compound  symmetry  case  functional  volume [Å³ per atom]  observed
cubic Ni2PdSn  F-43m  -  WC  13.9  -
tetragonal Nb2Cr2Ni2C  I-4m2  -  GGA-PBE  12.6  -
cubic germanium telluride  Fm-3m  -  MACE-MPA-0 (machine-learned potential)  27.1  volume = 26.81 Å³/atom (diffraction)
AgCu2Ga  P4/mmm  +1% biaxial strain in the (001) plane  GGA-PBEsol  13.5  -
rhombohedral silicon carbide (SiC)  R-3m  -  GFN1-xTB (tight binding)  11.7  SiC (R3m): volume = 10.33 Å³/atom (diffraction)
beta-tin germanium  I4_1/amd  -  GFN1-xTB (tight binding)  19.2  Ge (Fd-3m): volume = 22.64 Å³/atom (298 K, diffraction)
trigonal Hf2Zr2S3Se5  P3m1  +1% biaxial strain in the (0001) plane  MACE-MPA-0+D3(BJ) (machine-learned potential)  23.7  -
orthorhombic PdAuSn8  C222  -0.8% biaxial strain in the (010) plane  PET-MAD-S 1.6 (machine-learned potential)  24.7  -